Within r2SCAN, Ba₂SbVO₆ (space group Pm) is found to have a density of states at the Fermi level of 0.169 states/eV per atom and a spin polarization around the Fermi energy of 78.53 %. ordered Si₀.₅Ge₀.₅ (space group P6₃/mmc) was studied in r2SCAN, where its density of states at the Fermi level equals 0.331 states/eV per atom, its mean Fermi velocity ⟨v_F⟩ equals 11.86 10⁵ m/s and its energy relative to the Cm phase equals 440.4 meV/atom. ordered AuGaS₀.₅Se₁.₅ (space group P3m1) was studied in r2SCAN+rVV10 (remark: doubtful), where its density of states at the Fermi level equals 0.156 states/eV per atom. Within revPBE, SrZrFe₄ (space group F-43m) (external pressure of 16 GPa) is found to have a density of states at the Fermi level of 0.842 states/eV per atom, a spin polarization around the Fermi energy of 0.09 % and a maximum spin magnetic moment on a single atom of 1.690 μB. Within PBEsol, RuSi2 (space group Fm-3m) (on the lattice of CoSi2) is found to have a density of states at the Fermi level of 0.652 states/eV per atom, a mean Fermi velocity ⟨v_F⟩ of 6.093 10⁵ m/s, a stiffness matrix element C11 of 343.5 GPa, a stiffness matrix element C12 of 382.1 GPa and a stiffness matrix element C44 of -36.91 GPa. Within r2SCAN, TaC (tantalum carbide) (space group Fm-3m) (keeping the ZrC lattice) is found to have a density of states at the Fermi level of 0.370 states/eV per atom and a mean Fermi velocity ⟨v_F⟩ of 8.875 10⁵ m/s. Within revTPSS, TiTaNi₂Al₄ (space group Pmm2) (sheared by +2.25% between the [001] and [010] axes) is found to have a density of states at the Fermi level of 0.647 states/eV per atom. RuRh (space group R-3m) was studied in PBE, where its density of states at the Fermi level equals 1.039 states/eV per atom, its mean Fermi velocity ⟨v_F⟩ equals 6.285 10⁵ m/s and its energy relative to the P2/m phase equals 51.29 meV/atom. Within r2SCAN, hexagonal close-packed platinum (remark: doubtful) is found to have a density of states at the Fermi level of 1.408 states/eV per atom. Within PBEsol, WPb₂ (space group P6₂22) (remark: doubtful) is found to have a density of states at the Fermi level of 0.667 states/eV per atom. ZnFeO₂ (space group P4/mmm) was studied in PW91, where its density of states at the Fermi level equals 0.611 states/eV per atom, its mean Fermi velocity ⟨v_F⟩ equals 2.111 10⁵ m/s, its spin polarization around the Fermi energy equals -95.28 % and its maximum spin magnetic moment on a single atom equals 3.517 μB. PbSiGe₂ (space group P3m1) (external pressure of 3 GPa) was studied in PW91, where its density of states at the Fermi level equals 0.216 states/eV per atom and its mean Fermi velocity ⟨v_F⟩ equals 4.431 10⁵ m/s. PtNiSi2 (space group Pmc21) (+2% uniaxial strain along [010], other dimensions held) was studied in WC, where its density of states at the Fermi level equals 0.284 states/eV per atom. Within LDA, NiBN₂ (space group P-6m2) is found to have a density of states at the Fermi level of 0.372 states/eV per atom. An ultrathin sheet of TiSnS₂Se₂ (+4.5% in-plane biaxial strain) was studied in PBE, where its density of states at the Fermi level equals 0.234 states/eV per atom, its strain energy E_s equals 29.39 meV/atom and its average in-plane stress σ_2D (+ tensile, − compressive) equals 2.476 N/m. Within LDA (VWN), Mn2FeCo (space group P4/mmm) is found to have a density of states at the Fermi level of 1.089 states/eV per atom, a mean Fermi velocity ⟨v_F⟩ of 2.107 10⁵ m/s, a spin polarization around the Fermi energy of 71.42 % and a maximum spin magnetic moment on a single atom of 2.110 μB. rock salt terbium arsenide was studied in PW91, where its density of states at the Fermi level equals 0.963 states/eV per atom, its mean Fermi velocity ⟨v_F⟩ equals 4.124 10⁵ m/s, its spin polarization around the Fermi energy equals -47.39 % and its maximum spin magnetic moment on a single atom equals 6.814 μB. Experimentally, it has an ordered moment of 7.7 μB (powder, for Tb, neutron diffraction). CdGeS₂ (space group I4/mcm) was studied in LDA, where its density of states at the Fermi level equals 0.348 states/eV per atom. Within PBE, BaMnPbAs (space group Imm2) is found to have a density of states at the Fermi level of 0.525 states/eV per atom and a maximum spin magnetic moment on a single atom of 3.574 μB. MgAl₇ (space group R-3m) was studied in r2SCAN, where its density of states at the Fermi level equals 0.351 states/eV per atom. Pb₂BiVO₆ (space group P4/mmm) (external pressure of 6 GPa) was studied in PBEsol (remark: not the ground state; doubtful), where its density of states at the Fermi level equals 0.221 states/eV per atom. An ultrathin sheet of WTeO₆ was studied in PBE, where its density of states at the Fermi level equals 0.217 states/eV per atom. Within LDA (VWN), LiAg₃ (space group P6₃/mmc) ((0001) biaxial strain, ε = +1%) is found to have a density of states at the Fermi level of 0.317 states/eV per atom. Within RPBE, AgInTe2 (space group P3m1) is found to have a density of states at the Fermi level of 0.224 states/eV per atom and a mean Fermi velocity ⟨v_F⟩ of 2.325 10⁵ m/s. MoReTe₄ (space group P-6m2) (external pressure of 3 GPa) was studied in rVV10, where its density of states at the Fermi level equals 0.642 states/eV per atom, its spin polarization around the Fermi energy equals 29.93 % and its maximum spin magnetic moment on a single atom equals 0.452 μB. VS₂ (vanadium disulfide) (space group P-3m1) ((0001) biaxial strain, ε = +1.2%) was studied in LDA, where its density of states at the Fermi level equals 0.748 states/eV per atom, its mean Fermi velocity ⟨v_F⟩ equals 3.295 10⁵ m/s and its direction-averaged in-plane stress σ_ip (positive for tension) equals 2.783 GPa. Ni₂Ag₃Cu₂Ga (space group Pmmm) (external pressure of 6 GPa) was studied in WC, where its density of states at the Fermi level equals 0.292 states/eV per atom. CdSiN₂ (space group P-6m2) was studied in PBEsol+D3(BJ), where its density of states at the Fermi level equals 0.399 states/eV per atom and its mean Fermi velocity ⟨v_F⟩ equals 4.445 10⁵ m/s. ordered CoCuIn₀.₅Al₀.₅ (space group P-6m2) was studied in LDA, where its density of states at the Fermi level equals 0.649 states/eV per atom, its spin polarization around the Fermi energy equals -33.29 % and its maximum spin magnetic moment on a single atom equals 0.904 μB. SnCdTe₂ (space group P4/nmm) (external pressure of 4 GPa) was studied in PBEsol, where its density of states at the Fermi level equals 0.273 states/eV per atom. Heusler MgNi₂In ((001) biaxial strain, ε = -0.75%) was studied in PBEsol, where its density of states at the Fermi level equals 0.600 states/eV per atom and its mean Fermi velocity ⟨v_F⟩ equals 5.876 10⁵ m/s. YHfC₂ (space group R-3m) (keeping the YNbC₂ lattice) was studied in r2SCAN+SOC, where its density of states at the Fermi level equals 0.452 states/eV per atom and its mean Fermi velocity ⟨v_F⟩ equals 6.329 10⁵ m/s.